Calculated properties

When YZn (Pm-3m) is measured, the volume is 22.90 Å³/atom (diffraction). According to r2SCAN meta-GGA, CsCl-type YZn has an average volume per atom of 23 Å³/atom.
At the DFT (PBEsol) level, N7 Nb6 Ta1 [R-3, no. 148] (at 3 gigapascals) shows an average volume per atom of 10 Å³/atom.
According to PET-OMat-S (machine-learned potential), Al1 As6 Ga6 Sb1 [Cm, no. 8] ((001)-plane biaxial strain: +0.8%) has an average volume per atom of 25 Å³/atom.
Experiment gives Bi1 Se1 (Fm-3m) a volume of 26.87 Å³/atom (diffraction). According to PBE+D3(BJ), Bi1 Se1 [P63/mmc, no. 194] has an average volume per atom of 27 Å³/atom.
At the DFT (PBEsol) level, GeSi3O8 [P2/m] shows an average volume per atom of 8 Å³/atom.
According to DFT-LDA, Nb1 Si4 Ti1 [Amm2, no. 38] has an average volume per atom of 14 Å³/atom.
At the PET-OMAD-S (machine-learned potential) level, ZnSnO3 [R3c] (+0.75% uniaxial strain along [0001]) shows an average volume per atom of 11 Å³/atom.
At the PET-OMat-S (machine-learned potential) level, In1 Pt1 Y1 [P-62m, no. 189] shows an average volume per atom of 22 Å³/atom.
At the PBE+D3(BJ) level, Hf2 Se8 V1 Zr1 [P-3m1, no. 164] ((0001)-plane biaxial strain: -2%) shows an average volume per atom of 22 Å³/atom.
At the rVV10 level, As2 B3 Ga1 N2 [Pmm2, no. 25] (at 6 gigapascals) shows an average volume per atom of 13 Å³/atom.
At the MEAM (force field) level, Ti1 V1 [Cmmm, no. 65] shows an average volume per atom of 16 Å³/atom.
At the SCAN level, ordered Sc0.5Al0.5N [R-3m, no. 166] shows an average volume per atom of 10 Å³/atom.
At the r2SCAN meta-GGA level, As6 Ga1 In6 Sb1 [R3m, no. 160] shows an average volume per atom of 29 Å³/atom.
According to DFT (PBE), Mg1 O6 Zn5 [Cm, no. 8] ((001)-plane biaxial strain: -2.4%) has an average volume per atom of 12 Å³/atom.
According to PET-OMat-S (machine-learned potential), Al1 Ga1 In1 P3 [Imm2, no. 44] has an average volume per atom of 23 Å³/atom.
According to MACE-MPA-0 (machine-learned potential), Ag1 Br6 Cs2 Y1 [Fm-3m, no. 225] has an average volume per atom of 37 Å³/atom.
In the lab, unstrained LiNbO3 (R-3c) shows a volume of 10.29 Å³/atom (diffraction). At the SevenNet-0 (machine-learned potential) level, paraelectric LiNbO3 [R-3c] (+0.5% biaxial strain in the (0001) plane) shows an average volume per atom of 11 Å³/atom.
Measurements on unstrained TiN (Fm-3m) find a volume of 9.49 Å³/atom (diffraction). At the DFT (PBEsol) level, osbornite (TiN) ((110)-plane biaxial strain: +1%) shows an average volume per atom of 9 Å³/atom.
According to DFT (PBEsol), C3 Nb1 Ta1 Ti1 [I4mm, no. 107] has an average volume per atom of 11 Å³/atom.
According to PET-OMat-S (machine-learned potential), As1 Bi1 K2 S6 Sn1 [P3, no. 143] ((0001)-plane biaxial strain: +1%) has an average volume per atom of 28 Å³/atom.
According to DFT (PBEsol), gamma-Nb4N3 [I4/mmm] (-1.2% biaxial strain in the (001) plane) has an average volume per atom of 11 Å³/atom.
At the GFN1-xTB (tight binding) level, ordered W0.5Mo0.5SSe [P-6m2, no. 187] (uniaxially strained by -0.5% along [1-100]) (remark: doubtful: it relaxed to a cell whose proportions differ from the given one's by over 8%) shows an average volume per atom of 18 Å³/atom.
According to SevenNet-0 (machine-learned potential), Bi2 Li1 O7 Sc1 [C2, no. 5] has an average volume per atom of 14 Å³/atom.
According to DFT (PBEsol), Cr1 Mo1 N4 W2 [P-3m1, no. 164] (uniaxially strained by -0.75% along [11-20]) (remark: doubtful) has an average volume per atom of 9 Å³/atom.